Computed values

Crystal; Space group; System; Method; Remark; Result; measured
Mn₂SrBaO₆; P6̄m2; FM ordering; SCAN; -; largest spin moment on one atom 2.714 μB; -
CoCa₂AsO₆; C2/m; -; PBE+U; -; largest spin moment on one atom 3.040 μB; -
VZrHf₂O₈; Cmmm; biaxially strained by -3.6% in the (001) plane; HSE06; -; largest spin moment on one atom 0.987 μB; -
KMnW2O8; P-1; -; PBE+U; -; largest spin moment on one atom 3.830 μB; -
Fe₂BiLaO₆; R3; alternating spin-up and spin-down (0001) planes; LDA; -; largest spin moment on one atom 3.770 μB; -
SrMnO3; C2221; +3% biaxial strain in the (001) plane; PBEsol; not the ground state; "largest spin moment on one atom 2.673 μB; energy relative to the unstrained cell 15.72 meV/atom; mean in-plane stress, positive in tension 7.153 GPa"; unstrained SrMnO3 (4-layer polytype, C2221): ordered moment 2.27 μB (for Mn, neutron powder diffraction)
CrCl₆; Im3̄m; in the MoCl₆ lattice; rev-vdW-DF2; doubtful: the smearing may have much effect on the result; largest spin moment on one atom 0.220 μB; -
CuMgO₂; Amm2; -; PBE; -; largest spin moment on one atom 0.255 μB; -
Au₂FeF₈; P2₁/c; -; PBE+U; -; largest spin moment on one atom 3.810 μB; -
NiCoO₄; -; sheet, uniaxially strained by +2% along a shortest lattice vector; HSE06; -; largest spin moment on one atom 1.029 μB; -
VBrCl; Cm; uniaxial [100] strain of +1%; HSE06; -; largest spin moment on one atom 2.467 μB; -
Fe₃MgSi₂O₈; C2/m; -; r2SCAN; -; largest spin moment on one atom 3.620 μB; -
ordered MnSe₀.₂₅Te₀.₇₅; P4mm; biaxially strained by +1% in the (001) plane; rev-vdW-DF2; -; "largest spin moment on one atom 3.607 μB; energy relative to the unstrained cell 0.666 meV/atom; mean in-plane stress, positive in tension 0.491 GPa"; -
Sn₃Al₉CrSi₅; P6̄2m; -; PBE; -; largest spin moment on one atom 0.000 μB; -
Li2CrF5; C2/c; -; r2SCAN; -; largest spin moment on one atom 2.870 μB; -
Cr₃AgF₁₀; P6₃mc; -; r2SCAN; -; largest spin moment on one atom 2.880 μB; -
MnNbO4; Cmmm; -; r2SCAN+rVV10; not the ground state; largest spin moment on one atom 3.718 μB; -
MnMgSe₂; P4̄m2; -; TPSS; -; largest spin moment on one atom 4.243 μB; -
CrLiS₂; C2/m; -; r2SCAN; -; largest spin moment on one atom 2.870 μB; CrLiS2 (P-3m1): ordered moment 2.26 μB (for Cr, powder neutron diffraction)
CrWO₆; P4/mmm; biaxially strained by -3% in the (001) plane; PBEsol+U; doubtful; largest spin moment on one atom 0.388 μB; -
VCl3; -; sheet; r2SCAN; not the ground state; largest spin moment on one atom 1.889 μB; -
SbFeO3; R3c; -; HSE06; not the ground state; largest spin moment on one atom 4.220 μB; -
BiMn₂Cl; P3m1; -; r2SCAN; -; largest spin moment on one atom 4.271 μB; -
FeBiO₃; P4mm; -; LAK; not the ground state; largest spin moment on one atom 4.097 μB; FeBiO3 (R3c): ordered moment 3.75 μB (for Fe)